Computed values

crystal & space group & theory & result & experimental value \\
\hline
Sc2Zr4Al3N3 & C2/c & r2SCAN meta-GGA & formation enthalpy -1.22 eV/atom & - \\
ScNi2P2 & I4/mmm & r2SCAN meta-GGA & average Bader volume of Sc 10.5 Å³; average Bader volume of Ni 11.2 Å³; average Bader volume of P 15.8 Å³ & - \\
La4NiCo3O12 & P-1 & r2SCAN+U & per-atom electron population of the occupied La(5d) states 1.1; band center ε_5d − E_VBM of occupied La states -3.20 eV; per-atom electron population of the occupied La(4f) states 0.2; band center ε_4f − E_VBM of occupied La states -2.26 eV; per-atom electron population of the occupied Ni(3d) states 8.1; band center ε_3d − E_VBM of occupied Ni states -3.11 eV & - \\
Cs3Ce2US6 & C2/m & r2SCAN+rVV10 & formation energy relative to the convex hull 2 meV per atom; cohesive energy 4.96 eV/atom; density 4.92 g/cc; formation energy per atom including spin-orbit coupling -1.995 eV/atom & - \\
BaCaSn6 & P-6m2 & r2SCAN meta-GGA & interband imaginary permittivity ε″ at 0.5 eV 70; interband imaginary permittivity ε″ at 0.75 eV 46; interband imaginary permittivity ε″ at 1 eV 29; interband imaginary permittivity ε″ at 1.25 eV 19; interband imaginary permittivity ε″ at 1.5 eV 23; interband imaginary permittivity ε″ at 2 eV 25 & - \\
Ni5ZnGa2 & Cmmm & r2SCAN meta-GGA & V_zz at the Zn nucleus -3.91 ×10²¹ V/m²; EFG asymmetry (Zn) 0.87; Zn quadrupolar coupling constant C_Q (absolute value) 11.5 MHz; frequency of the uppermost Zn NQR line 3.12 MHz; V_zz at the Ga nucleus 0.78 ×10²¹ V/m²; EFG asymmetry (Ga) 0.02 & - \\
Rb2PtI6 & Fm-3m & HSE06 hybrid DFT & calculated min. direct gap 1.05 eV; bandgap calculated with spin–orbit coupling (SOC) 0.91 eV; calculated minimum direct band gap with spin-orbit coupling 1.09 eV & optical gap 1.33 eV (powder) \\
Sr2P7Br & P21/m & r2SCAN meta-GGA & calculated VBM–CBM gap 1.73 eV & - \\
Li3InH6 & P21/c & r2SCAN meta-GGA & calculated min. direct gap 3.31 eV & - \\
VNi9Ga2 & P4/mmm & r2SCAN meta-GGA & per-atom electron population of the occupied Ga(4p) states 2.5; gallium 4p band centre (filled states only, Fermi level at zero) -4.38 eV & - \\
ScRu & Imma & r2SCAN meta-GGA & average Bader volume of Sc 10.6 Å³; average Bader volume of Ru 22.6 Å³ & - \\
VRuAg2 & P4/nmm & r2SCAN meta-GGA & wavelength of the reflectance dip 400 nm; reflectance at the dip 57 % & - \\
Ti6Sn2N & Fm-3m & r2SCAN meta-GGA & per-atom electron population of the occupied Ti(3d) states 2.9; titanium 3d band centre (filled states only, Fermi level at zero) -1.64 eV; per-atom electron population of the occupied Sn(5s) states 1.3; tin 5s band centre (filled states only, Fermi level at zero) -8.66 eV; per-atom electron population of the occupied Sn(5p) states 3.3; tin 5p band centre (filled states only, Fermi level at zero) -3.34 eV & - \\
C6O3N6 & P21 & r2SCAN+rVV10 & formation energy relative to the convex hull 736 meV per atom; cohesive energy 5.27 eV/atom; density 1.81 g/cc & - \\
KLi3Pa4S12 & Im-3 & r2SCAN meta-GGA & formation energy relative to the convex hull 54 meV per atom; cohesive energy 5.02 eV/atom; density 4.67 g/cc; formation energy per atom including spin-orbit coupling -1.708 eV/atom & - \\
Mg4AuGa3 & P4/mmm & r2SCAN meta-GGA & elastic stiffness C11 105 GPa; elastic stiffness C12 24.7 GPa; elastic stiffness C13 58.1 GPa; elastic stiffness C33 67.6 GPa; elastic stiffness C44 34.7 GPa; elastic stiffness C66 9.6 GPa & - \\